Calculated properties

With mBEEF, we obtain for cubic FeCo2Ga intermetallic (Fm-3m, No. 225) (+1.6% biaxial strain in the (001) plane) a volume of 11.5 Å³ per atom. Experimentally, unstrained FeCo2Ga (Fm-3m) has a volume of 11.80 Å³/atom (diffraction). Calculations on Cd2GeO4 (I4/mmm) with BEEF-vdW yield a k at 193 nm of 0.965. Calculations on tetragonal Cu1 Eu1 F1 S1 (P4/nmm, No. 129) (+1% uniaxial strain along [001]) with DFT-r2SCAN yield a volume of 16.3 Å³ per atom. Measurements on unstrained Cu1 Eu1 F1 S1 (P4/nmm) find a volume of 16.85 Å³/atom (diffraction). With MACE-MPA-0 (machine-learned potential), we obtain for rhombohedral MgMn2SnO6 (magnesium manganese tin oxide) (R3, No. 146) a volume of 11.2 Å³ per atom. With DFT-PBEsol, we obtain for cubic Co2AlSi (cobalt aluminum silicide) (Fm-3m, No. 225) (spins alternating (001) planes) a net magnetic moment μ of 0.00 μB per atom. Calculations on C8H9NOTe (P-1) (at 1.5 GPa) with rVV10 (remark: doubtful) yield a hole effective mass (harmonic mean over directions) of 2.783 m_e. With PET-OMat-S (machine-learned potential), we obtain for monoclinic FeCo6Pt7 intermetallic (C2/m, No. 12) a minimum optical phonon frequency ω_min at the Γ point (imaginary modes negative) of 59.41 cm-1. With HISS, we obtain for cubic ReFeCoGe (rhenium iron cobalt germanide) (F-43m, No. 216) a mean density of states in a window of roughly ±0.2 eV centred on E_F of 0.314 states/eV per atom, an electron spin polarization in an energy window around E_F of 46.93 %, a polycrystalline shear modulus in the Voigt-Reuss-Hill approximation of 41.76 GPa, a VRH-averaged elastic modulus E of 117.7 GPa, a C11 of 223.6 GPa and a C12 of 211.7 GPa. With MACE-MPA-0+D3(BJ) (machine-learned potential), we obtain for monoclinic Bi1 Na2 O4 Sb1 (C2, No. 5) a volume of 15.1 Å³ per atom. With DFT-r2SCAN, we obtain for monoclinic TaCo2B (tantalum cobalt boride) (P21/c, No. 14) a volume of 10.5 Å³ per atom. With LDA+U, we obtain for cubic C4H12Br4FeP (F-43m, No. 216) a highest spin moment of any atom of 3.941 μB. With DFT-HSE06, we obtain for LiNbO3-type MgTiO3 (-1% biaxial strain in the (0001) plane) a unit cell dimension a of 5.009 angstrom, a lattice constant c of 13.79 angstrom, a calculated density of 3.994 g/cc, an average nearest-neighbor distance of 1.875 angstrom, a min. O–1NN distance of 1.836 angstrom and a distance from oxygen to the furthest atom in its first coordination sphere of 2.127 angstrom. When MgTiO3 (LiNbO3-type, R3c) is measured, a = 5.077, c = 13.716 Å (quenched from 21 GPa and 1600 °C, measured at ambient pressure, powder X-ray diffraction). When unstrained MgTiO3 (R-3) is measured, the density is 4 g/cm³. Calculations on tetragonal BaFe2Se4 (barium iron selenide) (I4/m, No. 87) with DFT-PBEsol (remark: not the ground state) yield a mean density of states in a window of roughly ±0.2 eV centred on E_F of 0.733 states/eV per atom, an electron spin polarization in an energy window around E_F of -26.03 % and a highest spin moment of any atom of 0.611 μB. Experiment gives BaFe2Se4 (I4/m) an ordered moment of 2.09 μB (for Fe, 2 K, neutron powder diffraction). With DFT (LDA), we obtain for rhombohedral ZnSnS3 (zinc tin sulfide) (R-3, No. 148) a hole effective mass (harmonic mean over directions) of 0.505 m_e. Calculations on monoclinic S4 Te2 V1 Zr2 (Cm, No. 8) with r2SCAN+D3(BJ) yield a net magnetic moment μ of 0.15 μB per atom. Calculations on orthorhombic C8H10 (Pbca, No. 61) (-1.5% biaxial strain in the (100) plane) with rVV10 yield a minimum optical phonon frequency ω_min at the Γ point (imaginary modes negative) of 17.56 cm-1.